Simulation summary

PBE gives N substituting for C in GeSiCSn [P3m1] (25% N) a density of states N(E) averaged over approximately E_F ± 0.4 eV of 0.170 states/eV per atom.
PBEsol predicts that a neutral As-on-Li antisite in AsCoLi [P4/nmm] (24-atom cell) has a density of states N(E) averaged over approximately E_F ± 0.4 eV of 0.629 states/eV per atom, a spin polarisation near the Fermi level of 4.42 %, a total spin moment m_s of the cell of 0.701 Bohr magnetons and a maximum local spin moment of 0.093 Bohr magnetons.
PBEsol predicts that ordered Ge0.5Si0.5O2 [Cmmm] (remark: doubtful: it includes the strain energy of another functional's geometry) has a formation energy of -2.16 eV/atom.
PBEsol gives the (100) surface of MoGe2 [Pnma] (12.6 Å film) a surface energy σ of 2.05 J/m^2.
In the lab, undoped SiSe2 (phase not stated) shows a band gap of 2.4 eV. HSE06 gives a neutral Si vacancy in SiSe2 [Ibam] (36-atom cell) a calculated widest gap in the density of states around E_F of 2.176 eV and a calculated electronic gap between occupied and empty levels of 2.176 eV.
PBE gives the (100) facet of α-O3W [P4/ncc] (13.2 Å film) (remark: doubtful: it includes the strain energy of another functional's geometry) a surface energy σ of 0.79 J/m^2.
LDA predicts that RbNa [Pm-3m] (remark: doubtful: it includes the strain energy of another functional's geometry) has an alloy formation energy referenced to the Im-3m phases of rubidium and sodium of 23.13 meV per atom.
PBE gives Cu3ZnZr2 [P-3m1] a density of states N(E) averaged over approximately E_F ± 0.4 eV of 0.644 states/eV per atom.
When InSe (layered, R3m) is measured, the electron affinity is 4.45 eV (few layers). HSE06@PBE gives an atomically thin sheet of 3R-InSe (2 layers) an EA of 4.38 eV.
SCAN gives B substituting for C in Zr2CN [R-3m] (25% B) a density of states N(E) averaged over approximately E_F ± 0.4 eV of 0.236 states/eV per atom.
PBEsol gives Ba-site K in ordered BaHf0.5Zr0.5O3 [P4/mmm] (25% K) (remark: doubtful: the moment doesn't fit the electron count, so bands are partly filled on this k-mesh) a total spin moment m_s of the cell of 0.572 Bohr magnetons and a maximum local spin moment of 0.047 Bohr magnetons.
PBEsol gives Pb4Se5Sn [C2/m] a length of lattice vector a of 7.430 Å, a lattice constant b of 4.288 Å and a c-axis lattice parameter of 17.71 Å.